## GaCd2LiSe4 [I-42m]
MACE-MPA-0 (machine-learned potential) results
V/N: 27.1 A^3/atom

## MgBaO2 [P3121]
GGA-PBEsol results
V/N: 16.7 A^3/atom

## AlCo3Rh3Ta [Amm2]
r2SCAN+rVV10 results
V/N: 12.7 A^3/atom

## ZrOTe [P4/nmm]
r2SCAN+D3(BJ) results
V/N: 19.8 A^3/atom

## RuPdNi2B2 [Fmm2]
GGA-PBEsol results
V/N: 10.0 A^3/atom

## AgCuPd6Ca8 [Fmm2]
PET-OMAD-S (machine-learned potential) results
V/N: 22.9 A^3/atom

## clinopyroxene ScNaGe2O6
HSE results
V/N: 12.6 A^3/atom
measured: volume = 12.38 Å³/atom (293 K, diffraction)

## Ag4ZnCdGe2Se6Te2 [Pm]
PET-OMAD-S (machine-learned potential) results
V/N: 26.3 A^3/atom